Simulation summary

- Fe₄Sr₄O₁₁ (Cmmm, orthorhombic), -1% uniaxial strain along [001]: DFT (r2SCAN) electronic DOS in a window of about ±0.4 eV centered on the Fermi energy 0.193 states/eV per atom, spin polarization near the Fermi level -37.97 %, largest atomic spin magnetic moment 3.826 μ_B, strain energy 1.073 meV/atom, σ (uniaxial, tension positive) -2.638 GPa; vs measured: unstrained Fe4Sr4O11 (Cmmm): ordered moment = 3.55 μB (for Fe, the largest, as the other Fe site stays paramagnetic)